Calculated properties

We ran DFT (r2SCAN) on monoclinic CaGe2O5 (-1% strain applied along the [010] axis) and found that its distance from Ge to its farthest first-shell neighbor is 1.944 Å and its strain averaged over the two transverse directions is 0.296 %.
We ran SCAN on orthorhombic GaAl4N5 in Immm and found that its average electron effective mass is 0.55 m_e.
When cubic MgTiRhIn in F-43m is calculated with DFT-PBEsol, the formation energy is -0.4 eV atom⁻¹.
When tetragonal Zr2Ti2GeSi in P4mm (under biaxial strain of +2% in the (001) plane, other dimensions fixed) is calculated with LDA (VWN), the computed energy band gap is 0.0 eV.
We ran rVV10 on cubic Hf3InN in Pm-3m and found that its lowest zone-center optical phonon frequency (negative if imaginary) is 78.58 cm^-1.
When CdHg3Se2Te2 in Cmm2 is calculated with DFT-PBEsol, the unit cell dimension a is 8.931 Å, the b-axis lattice constant is 8.937 Å, the lattice constant c is 6.309 Å, the ρ_calc is 7.435 g/cm3 and the mean nearest-neighbour (NN) spacing is 2.697 Å.
We ran PBEsol+DMFT on monoclinic FeNiPt8 in P2/m and found that its maximum dynamically screened moment of a d shell in the paramagnetic state is 2.838 μ_B and its largest instantaneous d-shell moment m_inst is 2.994 μ_B.
When tetragonal ZrCuGe2 in P4/nmm is calculated with DFT (r2SCAN), the ρ_calc is 7.552 g/cm3, the mean nearest-neighbour (NN) spacing is 2.601 Å, the unit cell dimension a is 3.788 Å, the lattice constant c is 9.194 Å and the ⟨d_NN⟩ (Cu site, 4-fold coordination) is 2.459 Å.
We ran HISS+SOC on VWNbC3 in Imm2 (remark: doubtful: the run may have ended in a false, metastable or unconverged electronic or spin state) and found that its average DOS within approximately ±0.2 eV of the Fermi level is 0.258 states/eV per atom.
When rhombohedral CdSnSeTe in R3m is calculated with DFT (r2SCAN), the computed minimum direct band gap is 1.053 eV.
When tetragonal CuScGeS4 in I-4 is calculated with DD-RSH-CAM, the computed energy band gap is 3.0 eV.
When Ca3BBiO3 in P63/mmc is calculated with SCAN+rVV10, the computed minimum direct band gap is 2.280 eV.
We ran MACE-MPA-0 (machine-learned potential) on rhombohedral In5NP3As in R3m and found that its K_0 is 69 GPa.
When trigonal Si2GeSn in P3m1 (under biaxial strain of -3% in the (10-10) plane) is calculated with PET-OMat-S (machine-learned potential), the V/N is 24 A^3/atom.
When Ca4TeSe3 in R-3m is calculated with optB88-vdW (remark: without LO-TO splitting), the highest optical phonon frequency at Γ is 255 cm^-1.
We ran DFT (r2SCAN) on MgZn3O4 in R-3m (at 4 GPa) and found that its V/N is 9 A^3/atom.
When tetragonal AuZn2AlTe4 in I-42m is calculated with DD-PBE0, the computed energy band gap is 1.4 eV.
We ran DFT (LDA) on Cd2Zn2S3Se in R3m and found that its harmonic mean of the directional hole effective masses is 0.279 m_e, its G_VRH is 23.96 GPa, its Young's modulus (Voigt–Reuss–Hill average) is 64.50 GPa, its elastic stiffness coefficient c11 is 105.3 GPa and its elastic stiffness coefficient c12 is 50.94 GPa.
We ran DD-r2SCANH+SOC on Sr2CdBi2 in Cmc21 (on the lattice of Sr2CdSb2) and found that its computed energy band gap is 0.3 eV.
We ran PBEsol on HSE06 bands+SOC on tetragonal Al2PBi in I-42d (+3% strain applied along the [001] axis) and found that its directionally averaged electron mobility at 300 K is 528.8 cm² V⁻¹ s⁻¹ and its μ_e along the stress axis at 300 K is 489.1 cm² V⁻¹ s⁻¹.
We ran PBEsol+D3(BJ) on orthorhombic Cu2ZnSnSe2Te2 in Fmm2 and found that its computed energy band gap is 0.0 eV.
When rhombohedral MgZnPt2O6 in R3 is calculated with DFT (r2SCAN), the static dielectric constant κ is 12.
When hexagonal HgP2 in P63/mmc is calculated with HISS+SOC (remark: doubtful: it relaxed to a cell whose proportions differ from the given one's by over 8%), the V/N is 23 A^3/atom.
When tetragonal BaZnAl3 in I4mm is calculated with WC, the average DOS within approximately ±0.2 eV of the Fermi level is 0.345 states/eV per atom.
We ran DFT (r2SCAN) on tetragonal HfSi3C4 in P-4m2 (remark: doubtful) and found that its average high-frequency dielectric constant is 8.581 and its direction-averaged n(0) is 2.929.
When tetragonal magnesium boron nitride in P4/mmm is calculated with DFT (LDA), the K_0 is 128 GPa.
We ran rVV10 on monoclinic AlGaSe2 in Cm and found that its lowest zone-center optical phonon frequency (negative if imaginary) is 51.74 cm^-1.
We ran MACE-MPA-0 (machine-learned potential) on trigonal InGa5As6 in P31m (remark: without LO-TO splitting) and found that its highest optical phonon frequency at Γ is 247 cm^-1.
When hexagonal boron nitride (under biaxial strain of +1.2% in the (0001) plane) is calculated with rev-vdW-DF2 (remark: without LO-TO splitting), the highest optical phonon frequency at Γ is 1279 cm^-1. In experiments on unstrained BN (hexagonal, AA' stacking, P63/mmc), the highest zone-centre phonon is 1366 cm⁻¹ (Raman spectroscopy).
When orthorhombic scandium oxychloride in Pmmn is calculated with DFT (LDA), the computed minimum direct band gap is 4.096 eV.
When orthorhombic gallium tantalate in Cmmm is calculated with DFT (LDA), the average electron effective mass is 0.59 m_e.
We ran DFT (r2SCAN) on rhombohedral K2PbSnCl6 in R3 and found that its computed energy band gap is 3.3 eV.